{"formula": "Pd2Na", "sg": "Fd-3m", "xc": "vdW-DF3-opt1", "volume per atom [Å³ per atom]": 17.6}
{"formula": "MgBaAsBr", "sg": "P4/nmm", "xc": "vdW-DF", "volume per atom [Å³ per atom]": 31.4}
{"formula": "CdZn3SSe2Te", "sg": "Cm", "xc": "r2SCAN", "volume per atom [Å³ per atom]": 24.7}
{"formula": "HfIn2MgO6", "sg": "R3", "case": "-3% axial strain in the [11-20] direction", "xc": "r2SCAN", "volume per atom [Å³ per atom]": 12.0}
{"formula": "Cs2TeF4Br2", "sg": "I4/mmm", "xc": "HSE12", "volume per atom [Å³ per atom]": 32.7}
{"formula": "Be4Cd2S3Se3", "sg": "P3m1", "xc": "r2SCAN", "volume per atom [Å³ per atom]": 19.2}
{"formula": "CdGa2Te4", "sg": "P-42m", "xc": "PBEsol", "volume per atom [Å³ per atom]": 31.4, "measured": "CdGa2Te4 (I-4): volume = 31.32 Å³/atom (diffraction)"}
{"formula": "CsNO3", "sg": "Pmmn", "xc": "PBEsol", "volume per atom [Å³ per atom]": 17.3, "measured": "CsNO3 (P31): volume = 18.00 Å³/atom (diffraction)"}